Computed values

r2SCAN+rVV10 predicts that BaCaSb (space group Pnma) has a maximum local moment m_max of 0.21 μB, a saturation magnetization of 0.11 T, a modulus of the electron spin polarization P(E_F) of 99 % and a ferromagnetic stabilization energy relative to the lowest competing magnetic order of 16 meV per magnetic atom.

r2SCAN+rVV10 gives Cr3SeCl7 (space group P3m1) (remark: the magnetic order is undecided) a maximum local moment m_max of 2.77 μB, a saturation magnetization of 0.43 T and a ferromagnetic stabilization energy relative to the lowest competing magnetic order of 0.0 meV per magnetic atom.

DFT (r2SCAN) gives SrMn7O12 (space group Im-3) a maximum local moment m_max of 3.37 μB, a saturation magnetization of 1.56 T and a modulus of the electron spin polarization P(E_F) of 100 %.

r2SCAN+U gives Mn2ScO4F (space group R-3m) a maximum local moment m_max of 3.18 μB and a saturation magnetization of 0.00 T.

Experimentally, AgVP2Se6 (C2) has a saturation moment per atom of 0.15 μB (isothermal magnetization). DFT-PBE predicts that AgVP2Se6 (space group C2) has a maximum local moment m_max of 1.76 μB, a saturation magnetization of 0.09 T and a ferromagnetic stabilization energy relative to the lowest competing magnetic order of 0.0 meV per magnetic atom.

r2SCAN+rVV10 predicts that Cs3FeO3 (space group Amm2) has a maximum local moment m_max of 2.26 μB and a saturation magnetization of 0.00 T.

r2SCAN+U gives Li2TiVO4 (space group P2/m) a maximum local moment m_max of 1.93 μB, a saturation magnetization of 0.00 T and a ferromagnetic stabilization energy relative to the lowest competing magnetic order of -57 meV per magnetic atom.

DFT (r2SCAN) gives LuTiO3 (space group R32) a maximum local moment m_max of 0.66 μB, a saturation magnetization of 0.00 T and a ferromagnetic stabilization energy relative to the lowest competing magnetic order of -5 meV per magnetic atom.